Calculations on trigonal ordered In$_{0.5}$Ga$_{0.5}$N in P3m1, #156 (ε$_{biax}$ = +1% in the (0001) plane) with PBE yield a calculated band gap of 0.2 eV. Experiment gives In0.5Ga0.5N (alloy, wurtzite, P63mc) a band gap of 1.75 eV (film, 295 K, optical absorption). With HSE06, we obtain for orthorhombic HfO$_{2}$ in Pca2$_{1}$, #29 (ε$_{biax}$ = +1.5% in the (001) plane) a calculated band gap of 6.0 eV. Experimentally, unstrained HfO2 (phase not stated) has a band gap of 5.68 eV. With HSE06@PBE, we obtain for cubic Li$_{5}$BiO in F-43m, #216 (under 2 GPa) a calculated band gap of 1.0 eV. Calculations on nitratine (NaNO3) in R-3c (+2.4% biaxial strain in the (0001) plane, other dimensions held) with PBE+D3 yield a calculated band gap of 3.0 eV.